DFT results

compound; space group; case; functional; volume [Å³/atom]; observed
CoFe; Cmmm; +0.75% [001] uniaxial strain; DFT (PBEsol); 11.1; unstrained CoFe (Pm-3m): volume = 11.66 Å³/atom (diffraction)
Ca2TiReO6; Fm-3m; -; PET-OMat-S (machine-learned potential); 12.1; -
AlBNAs; P-6m2; P = 0.5 GPa; PBE+D3(BJ)+SOC; 16.2; -
TiNb2MoN4; P-3m1; biaxially strained by -1.5% in the (0001) plane; DFT (PBEsol); 9.9; -
Hf4ZrW3C8; Cm; biaxially strained by -1.2% in the (001) plane; DFT (PBEsol); 11.3; -
Ba3VO5; I4/mcm; -; DFT (PBE); 18.0; -
L12 MgAg3; -; -; DFT-LDA; 16.4; volume = 17.34 Å³/atom (diffraction)
Sn6Ge5Si; Cm; -; PW91; 30.2; -
Nb4C3; R-3m; -; MEAM (force field); 12.9; -
In3Al2P5; Imm2; -; MACE-MPA-0 (machine-learned potential); 24.1; -
HfTiSi2; Pmc21; -; CHGNet 0.3.0 (machine-learned potential); 16.2; -
Ru3Ir; Pmm2; -; DFT-LDA; 13.3; -
MnFe4; R-3m; -; MEAM (force field); 11.9; -
cubic CsO4Cl; F-43m; -; DFT (r2SCAN); 20.4; volume = 21.01 Å³/atom (diffraction)
W8SiCN6; Fmm2; -; PET-MAD-S 1.6 (machine-learned potential); 10.9; -
Ta3AlC2; P63/mmc; biaxially strained by -2.4% in the (10-10) plane; DFT (PBE); 12.9; unstrained Ta3AlC2 (P63/mmc): volume = 13.32 Å³/atom (293 K, diffraction)